Computed values

Q: What does r2SCAN-L give for In₄Cu₂Ni in R3̄m (+3% isotropic strain within the (0001) plane)?
A: The near-Fermi-level density of states (DOS, window half-width ≈ 0.2 eV) is 0.451 states/eV per atom and the mean in-plane stress (negative in compression) is 2.566 GPa.

Q: What does PET-MAD-S 1.6 (machine-learned potential) give for Ga₇P₆As in R3m?
A: The bulk modulus is 76 GPa.

Experimentally, unstrained Nb3Au2 (I4/mmm) has a volume of 17.34 Å³/atom (diffraction).
Task: estimate the OFR2 result for Nb3Au2 in I4/mmm (+3% uniaxial strain along [100]).
Answer: volume 17.5 Å^3/atom

Q: What does vdW-DF give for HfMo2O8 in P-3m1 (remark: doubtful: it relaxed to a cell whose proportions differ from the given one's by over 8%; without LO-TO splitting)?
A: The ω_max(Γ) is 967 cm⁻¹.

Q: What does GGA-PBEsol give for Al₃Ni₄Nb₂Ge₃ in I4/mmm (at p = 10 GPa)?
A: The lowest zone-centre optic mode frequency (negative when imaginary) is 101.2 cm⁻¹.

Q: What does HSE06+D3(BJ) give for PtHf₃Se₈ in P3̄m1 (+0.8% isotropic strain within the (0001) plane)?
A: The theoretical min. direct gap is 1.440 eV, the elastic strain energy is 1.525 meV/atom and the mean in-plane stress (negative in compression) is 1.309 GPa.

Q: What does HSE give for SnGa₃Ba₂ in Pmm2 (remark: doubtful: it includes the strain energy of another functional's geometry)?
A: The formation enthalpy is -0.58 eV/atom.

Q: What does DFT-LDA give for Au₅IrCr₂ in I4/mmm?
A: The theoretical electronic band gap is 0.00 eV.

Q: What does PET-MAD-S 1.6 (machine-learned potential) give for RbKCl2 in Fm-3m?
A: The formation enthalpy is -2.21 eV/atom.

Q: What does DFT-LDA give for IrCo₂ in P6̄m2 (keeping the Ru₂Ir lattice)?
A: The theoretical electronic band gap is 0.00 eV.

Q: What does GGA-PBEsol give for InCuSiSe₄ in I4̄?
A: The formation enthalpy is -0.41 eV/atom.

Task: estimate the vdW-DF2 result for Sb₂S₂Te in C2/m.
Answer: volume 30.6 Å^3/atom

Task: estimate the GGA-PBEsol result for LaBa in P3̄m1.
Answer: bulk modulus 15 GPa

Q: What does GGA-PBEsol give for ThCdF₆ in Fm3̄m?
A: The formation enthalpy is -3.32 eV/atom.

Q: What does PET-MAD-S 1.6 (machine-learned potential) give for ordered In₀.₂₅Ga₀.₅Al₀.₂₅Sb₀.₇₅As₀.₂₅ in Amm2?
A: The volume is 28.9 Å^3/atom.

Task: estimate the CHGNet 0.3.0 (machine-learned potential) result for Ca2CoO3 in Immm.
Answer: Hill-averaged shear modulus G_H 35.37 GPa, Young's modulus (Voigt–Reuss–Hill average) 92.80 GPa, polycrystalline Poisson's ratio ν (Hill average) 0.312, polycrystalline longitudinal sound velocity 5.669 km s⁻¹, aggregate shear-wave velocity V_S 2.964 km s⁻¹ and elastic-constant Debye temperature T_D 421.4 K